DFT results

Crystal & Space group & Case & Functional & Result & experiment \\
\hline
KCu$_3$Te$_2$ & C2/m & - & r²SCAN+rVV10 & volume 23 Å³ per atom & volume = 23.66 Å³/atom (diffraction) \\
Sr2GeO4 & Pna21 & - & DFT-HSE06 & calculated band gap 5.5 eV & - \\
TmCu4Ge2 & P42/mnm & - & DFT-r2SCAN & shear modulus 46 GPa; Young's modulus 123 GPa & - \\
LiIrGa & P63/mmc & - & DFT-r2SCAN & energy of formation -0.5 eV per atom & - \\
InGa$_3$O$_6$ & P$\bar{1}$ & - & DFT-HSE06 & volume 11 Å³ per atom & - \\
KCu$_2$NbS$_4$ & Ama2 & - & DFT-r2SCAN & electrons' distance to the next band at their edge 0.35 eV; holes' least distance to the next band, among the states near their edge 0.00 eV; hole mass in the lightest direction 0.74 mₑ; hole mass in the heaviest direction 5.96 mₑ; distance from the holes' edge to the other spin's 0.00 eV; holes' distance to the next band at their edge 0.57 eV & - \\
K$_4$HgAs$_2$ & R$\bar{3}$m & (0001) slab & r²SCAN+rVV10 & ionization potential 2.5 eV & - \\
Ti$_2$ZnGe$_3$ & Amm2 & - & DFT-r2SCAN & volume 16 Å³ per atom & - \\
RaAl$_2$O$_4$ & P6$_3$22 & - & r²SCAN+rVV10 & energy of formation -3.3 eV per atom & - \\
AgZnGaSe$_3$ & C222 & - & r²SCAN+rVV10 & bulk modulus 63 GPa & - \\
Sc$_2$GeTe & R$\bar{3}$m & - & r²SCAN+rVV10 & net moment 0.0 μB per atom & - \\
KSbTe$_2$ & R$\bar{3}$m & (01$\bar{1}$2) slab & r²SCAN+rVV10 & surface energy 0.3 J/m² & - \\